Computed values

- rhombohedral Zn2HfSnO6 [No. 146], P = 4 GPa: HSE06@PBE theoretical E_g 4.71 eV
- cubic Au4NF [No. 215], P = 10 GPa: B3LYP theoretical E_g 1.27 eV
- BCT-zinc oxide, P = 6 GPa: GW (G₀W₀@PBEsol) theoretical E_g 2.08 eV; vs lab value: ZnO (P63mc) at ambient pressure: band gap = 3.44 eV
- K2GeF6 [P-3m1]: AM05 theoretical E_g 6.35 eV
- trigonal LaSbIn2O6 [No. 164], P = 6 GPa: WC theoretical E_g 0.69 eV
- PtAu [P4/mmm], -0.5% biaxial strain in the (110) plane: revPBE theoretical E_g 0.00 eV; vs lab value: unstrained Au0.5Pt0.5 (alloy): band gap = 0 eV (metallic, no gap)
- rhombohedral Y2GaAlO6 [No. 146], using the Sc2GaAlO6 cell parameters: r2SCAN meta-GGA theoretical E_g 5.26 eV
- zinc selenide (ZnSe), -0.75% isotropic strain within the (110) plane: HSE06@PBE theoretical E_g 2.38 eV; vs lab value: unstrained ZnSe (F-43m): band gap = 2.58 eV (298 K, direct)
- orthorhombic Nb2CN [No. 44], +0.5% isotropic strain within the (001) plane: DFT-LDA theoretical E_g 0.00 eV
- orthorhombic Sn2GePb7 [No. 44]: r2SCAN meta-GGA theoretical E_g 0.00 eV
- HfZrO4 [Pmmn]: HSE06@PBE theoretical E_g 6.26 eV
- Li3PO4 [Pnma], -3% biaxial strain in the (001) plane, other dimensions held: HSE06@PBE theoretical E_g 8.14 eV; vs lab value: unstrained Li3PO4 (Pnma): optical gap = 8.37 eV (single crystal, 78 K, optical absorption edge at K = 100 cm-1)
- 4H-silicon carbide [No. 186], -1% isotropic strain within the (11-20) plane: PBE0@PBE theoretical E_g 3.77 eV; vs lab value: unstrained SiC (4H, P63mc): band gap = 3.2 eV (300 K)
- trigonal Cd2HgSeTe2 [No. 156]: revPBE+D3(BJ) theoretical E_g 0.22 eV
- hexagonal RbPb2PBr2 [No. 187], +1% isotropic strain within the (0001) plane: RPBE theoretical E_g 0.33 eV
- trigonal WMoSe2Te2 [No. 156], -1% isotropic strain within the (0001) plane: PBE+rVV10L (remark: doubtful: the k-points may have missed a band edge, or a crossing of bands) theoretical E_g 0.63 eV
- trigonal cesium hexafluorotitanate (Cs2TiF6) [No. 164]: r2SCAN meta-GGA theoretical E_g 5.51 eV
- trigonal WMo7N8 [No. 156], +1% isotropic strain within the (0001) plane: r²SCAN+SOC theoretical E_g 0.00 eV
- rhombohedral CdHgS2 [No. 160], +0.5% [11-20] uniaxial strain: WC theoretical E_g 0.32 eV
- PbGeO2 [Cm], at 8 GPa: PBE0@PBE theoretical E_g 2.40 eV
- monoclinic RbBSe3 [No. 14], +0.8% isotropic strain within the (100) plane: DFT (PBE) theoretical E_g 1.57 eV
- SnReTe4 [P-6m2]: vdW-DF-cx theoretical E_g 0.00 eV
- tetragonal SnGeSi14 [No. 111]: optB88-vdW theoretical E_g 0.40 eV
- monoclinic ZrGeSiN4 [No. 8]: PBE0@PBE (remark: doubtful: the step to a band edge, which was taken from another method's bands, may not hold here) theoretical E_g 2.12 eV
- rhombohedral Cd2SeTe [No. 160]: DFT (PBEsol) theoretical E_g 0.15 eV
- tetragonal Na2SrSiS4 [No. 121]: HSE06@PBE theoretical E_g 4.09 eV; vs lab value: Na2SrSiS4 (R3c): band gap = 3.87 eV (powder, 295 K, diffuse reflectance)
- orthorhombic SnGeSe2 [No. 26], +0.5% isotropic strain within the (001) plane: rSCAN theoretical E_g 0.93 eV
- Tl3SbS3 [R3m]: GW (G₀W₀@PBE) theoretical E_g 1.76 eV; vs lab value: band gap = 1.78 eV (optical spectroscopy)
- hexagonal WMoCo6 [No. 187], -0.5% isotropic strain within the (0001) plane: DFT-LDA theoretical E_g 0.00 eV
- C40 molybdenum disilicide: WC (remark: doubtful: the gap is so narrow that the bands may be crossed or inverted) theoretical E_g 0.04 eV
- tetragonal lead hafnate (PbHfO3) [No. 87]: DFT (PBE) theoretical E_g 2.46 eV; vs lab value: PbHfO3 (perovskite, Pbam): band gap = 3.4 eV (optical measurement)
- trigonal Mo2Se3Te [No. 156], -2% isotropic strain within the (0001) plane: r2SCAN meta-GGA theoretical E_g 0.76 eV; vs lab value: Mo2Se3Te (alloy, P63/mmc): optical gap = 1.42 eV (1 layer, photoluminescence peak)